First-principles data

Compound & Symmetry & System & Functional & Remark & Result & expt. \\
\hline
Ba2GaTaO6 & Cmcm & - & r²SCAN & - & ΔHf -3.0 eV atom⁻¹ & - \\
LiCl & P63mc & - & r²SCAN & - & ΔHf -2.1 eV atom⁻¹ & LiCl (phase not stated): formation enthalpy -97.6 kcal/mol (from solid metal and gaseous halogen) \\
HfIr2 & P63/mmc & - & r²SCAN & - & ΔHf -0.7 eV atom⁻¹ & - \\
Nb₃Cl₈ & P3m1, #156 & - & HSE & - & computed energy gap 1.1 eV & Nb3Cl8 (P-3m1): optical gap 1.12 eV (100 nm, optical absorption peak) \\
TlCsTe₂ & I4/mcm, #140 & - & GGA-PBE & - & volume 43 Å³/atom & - \\
Na3Sm2Ru3O12 & P-1 & - & HSE & 4f moments left out & total magnetic moment per atom 0.1 μB/atom & - \\
MoCl3 & C2/c & - & r2SCAN+rVV10 & - & total magnetic moment per atom 0.0 μB/atom & - \\
InEuBS₄ & I4̄, #82 & - & r2SCAN+rVV10 & - & ΔHf -1.1 eV atom⁻¹ & - \\
CoO & P6₃/mmc, #194 & - & a study of an altermagnet's splitting in HSE06 (with r2SCAN+U+rVV10's k-mesh correction) & - & mean altermagnetic spin-splitting energy calculated with the HSE06 hybrid functional 0.068 eV & - \\
MoCrLa₂O₆ & I4/m, #87 & - & GGA-PBE & - & ΔHf -2.6 eV atom⁻¹ & - \\
P₂S₂Br₈ & P1̄, #2 & - & r2SCAN+D4 & - & ΔHf -0.3 eV atom⁻¹ & - \\
BiRbGeS₄ & P2₁/c, #14 & - & r2SCAN+rVV10 & - & volume 27 Å³/atom & volume 27.41 Å³/atom (153 K, diffraction) \\
IrVO4 & I41md & - & HSE & - & computed energy gap 0.7 eV & - \\
Fe₃KSiO₇ & P3, #143 & transition: Curie & r2SCAN+U fit to orders, Monte Carlo & - & Curie temperature from exchange parameters fitted to energies of magnetic configurations 481 K & - \\
SrCo2S2 & I4/mmm & - & r²SCAN & - & total magnetic moment per atom 0.8 μB/atom & - \\
Fe₁₂Th & I4/mmm, #139 & - & r²SCAN & - & ΔHf 0.0 eV atom⁻¹ & - \\